Compound; Space group; System; Functional; Remark; Result; measured
CPb3; P-4m2; -; SCAN; doubtful; average Fermi velocity 5.899 10⁵ m/s; -
CdFeTe2; P-4m2, no. 115; -; MACE-MPA-0 (machine-learned potential); -; "Hill-averaged shear modulus GH 13.79 GPa; Young's modulus E in the Hill approximation 37.23 GPa; highest Gamma-point phonon wavenumber of the calculated cell 182.9 1/cm; Poisson's ratio (Voigt–Reuss–Hill average) 0.350; longitudinal wave speed cL in a polycrystal 3.318 km/s; transverse acoustic velocity vT in polycrystalline form 1.593 km/s"; -
BaCaTi2O6; P4/mmm; +1.6% uniaxial strain along [110], other dimensions held; r²SCAN; -; "energy difference ΔE with respect to the unstrained lattice 2.968 meV per atom; applied uniaxial stress (σ > 0 for tension) 5.328 GPa"; -
Al6PAs5; P3m1, no. 156; -; GFN1-xTB (tight binding); without LO-TO splitting; top zone-centre optical mode 420 1/cm; -
Sc2O3; R-3c, no. 167; at 15 GPa; MACE-MPA-0+D3(BJ) (machine-learned potential); -; volume per atom 11 Å^3/atom; Sc2O3 (Ia-3) at ambient pressure: volume = 11.96 Å³/atom (diffraction)
Nb2S5; I4/mmm; -; GFN1-xTB (tight binding); -; volume per atom 33 Å^3/atom; -
A-La2O3; -; +1.6% biaxial strain in the (0001) plane; LDA; -; mh* (harmonic average over directions) 1.771 m₀; -
fluorite-type PtAl2; Fm-3m, no. 225; -; EAM (force field); -; volume per atom 17 Å^3/atom; volume = 17.20 Å³/atom (diffraction)